formula, space group, case, functional, remark, volume [Å³ per atom], expt.
Ag2In, "Cmcm, #63", under biaxial strain of -1.5% in the (001) plane, hybrid DFT (HSE06), -, 19.0, -
Sn2Si3C4Ge, "P3m1, #156", -, DFT (PBEsol), -, 14.4, -
M'-YTaO4, P2/c, -0.5% biaxial strain in the (010) plane, DFT (r2SCAN), -, 12.2, unstrained YTaO4 (P2/c): volume 12.25 Å³/atom (diffraction)
L10 TaIr, -, -, PBEsol+SOC, -, 15.6, TaIr (Pmma): volume 15.47 Å³/atom (diffraction)
GaBNSb, "Cm, #8", -, DFT (r2SCAN), -, 15.1, -
BaV2O6 (barium metavanadate), "C222, #21", -, HISS, -, 15.7, -
MgCd4Se2Te3, "R3m, #160", at p = 2 GPa, hybrid DFT (HSE06), -, 31.0, -
Rb2BiSbO4, "C2, #5", -1.5% uniaxial strain parallel to [100], vdW-DF-cx, doubtful: it relaxed to a cell whose proportions differ from the given one's by over 8%, 20.1, -